Experiment gives ZnGeN2 (Pna21) a band gap of 3.42 eV (powder).
Task: estimate the DD-RSH-CAM with spin-orbit coupling result for chalcopyrite zinc germanium nitride.
Answer: calculated bandgap 3.41 eV

Task: estimate the HSE06 result for TlLaMgTeO6 (space group #129).
Answer: calculated bandgap 2.98 eV

Q: What does HSE06+D3 give for CsRbLiGaAs2 (space group Pbcm)?
A: The calculated bandgap is 1.75 eV.

Task: estimate the HSE06 result for EuZn7Ni8(CN)32 (space group I222).
Answer: calculated bandgap 1.75 eV

Task: estimate the r2SCAN result for KHf4N5 (space group R-3m).
Answer: calculated bandgap 0.00 eV

Q: What does HSE06 give for magnesium cadmium telluride (MgCd2Te3) (space group #36)?
A: The calculated bandgap is 2.20 eV.

Task: estimate the HSE06 result for Sn(CN2)2 (space group #60).
Answer: calculated bandgap 3.75 eV

Task: estimate the HSE06 result for LiCuZnGeO4 (space group #7).
Answer: calculated bandgap 1.73 eV